Simulation summary

| compound | space group | case | functional | result | observed |
|---|---|---|---|---|---|
| NaMn2SbSe | I41md, tetragonal | - | DFT-r2SCAN | largest altermagnetic splitting 0.65 eV; mean altermagnetic splitting 0.261 eV; lead of the best altermagnetic order over the best other 0.5 meV per magnetic atom | - |
| TiOSe | P4/nmm, tetragonal | - | r²SCAN+rVV10 | density 5.23 g/cm³; energy above competing phases 141 meV/atom; cohesive energy 5.69 eV/atom | - |
| TaWB4 | P63mc, hexagonal | - | DFT-r2SCAN | shear modulus 241.7 GPa; Young's modulus 578 GPa | - |
| BaH2 | P63/mmc | - | DFT-HSE06 | calculated least direct gap 3.70 eV | - |
| Mg3W2B10 | C2/m | - | DFT-PBE | calculated band gap 0.00 eV | - |
| Ca4Pb3Te2I10 | P-3m1 | - | r²SCAN+rVV10 | density 5.11 g/cm³; energy above competing phases 4 meV/atom; cohesive energy 3.37 eV/atom | - |
| Tl3OI | R-3m, rhombohedral | - | r²SCAN+rVV10 | net moment 0.00 μB/atom | - |
| ordered Sr0.5Ca0.5Rh2As2 | P4/mmm, tetragonal | no spin | DFT-r2SCAN | density 7.26 g/cm³; cohesive energy 4.58 eV/atom; states at Fermi level 0.64 per eV per atom | - |
| CuBS2 | I-42d, tetragonal | - | DFT-HSE06 | calculated least direct gap 2.76 eV | optical gap = 3.61 eV (at an unstated temperature, by diffuse reflectance, on a powder) |
| Al(OH)F2 | Cmm2, orthorhombic | - | DFT-r2SCAN | bulk modulus 56 GPa | - |
| K3I3F10 | Cmmm, orthorhombic | - | DFT-PBE | volume 29.3 Å³/atom | - |
| K2Fe4O7 | P-31m, trigonal | - | r²SCAN+U | net moment 0.00 μB/atom | - |